Crystal & Space group & Functional & Average volume per atom [Å³/atom] & experiment \\
\hline
silver gallium telluride & No. 122 & r2SCAN+rVV10 & 30.1 & volume 29.51 Å³/atom (diffraction) \\
La2Tl & P63/mmc & DFT-PBE & 33.1 & - \\
thorium monosilicide & No. 62 & DFT-PBE & 24.3 & volume 24.08 Å³/atom (diffraction) \\
Cd$_2$Ni$_7$B$_7$ & No. 59 & DFT-r2SCAN & 9.5 & - \\
lithium orthotantalate & No. 139 & r2SCAN+rVV10 & 8.8 & Li3TaO4 (C2/c): volume 9.39 Å³/atom (diffraction) \\
tetragonal SiS2 & I-42d & DFT-r2SCAN & 22.4 & volume 21.34 Å³/atom (diffraction) \\
Hg$_2$Na$_4$K$_2$O$_5$ & No. 139 & DFT-r2SCAN & 19.2 & - \\
CaMgPd6 & P4/mmm & DFT-r2SCAN & 16.1 & - \\
PbCdLi$_2$ & No. 216 & DFT-r2SCAN & 20.7 & volume 19.97 Å³/atom (diffraction) \\
Pt$_2$CaBa & No. 59 & DFT-r2SCAN & 26.3 & - \\
Sc$_2$Na$_2$Si$_3$O$_{10}$ & No. 2 & DFT-r2SCAN & 11.8 & - \\
AcCBr & No. 12 & optB86b-vdW & 27.3 & - \\
TlPd$_3$ & No. 225 & DFT-r2SCAN & 16.6 & TlPd3 (I4/mmm): volume 16.11 Å³/atom (diffraction) \\
SrMnO3 & Pm-3m & DFT-r2SCAN & 10.9 & SrMnO3 (P63/mmc): volume 11.64 Å³/atom (diffraction) \\
RhRaGe & No. 62 & DFT-r2SCAN & 29.1 & - \\
cubic double perovskite strontium aluminum niobate & - & DFT-r2SCAN & 11.8 & - \\
zirconium monochloride & No. 166 & optB86b-vdW & 22.4 & volume 22.37 Å³/atom (diffraction) \\
NiSi$_3$As & No. 164 & DFT-r2SCAN & 17.5 & - \\
Li$_4$AsCl & No. 141 & DFT-r2SCAN & 18.2 & - \\
LuRhIn & Pnma & DFT-r2SCAN & 20.3 & volume 20.16 Å³/atom (diffraction) \\
uranyl bromide & No. 62 & DFT-r2SCAN & 23.6 & - \\
high-temperature germanium diselenide & - & optB86b-vdW & 29.0 & - \\
YPtSn & P-62m & DFT-r2SCAN & 21.6 & - \\
Ru$_3$CaB$_2$ & No. 191 & DFT-r2SCAN & 13.2 & - \\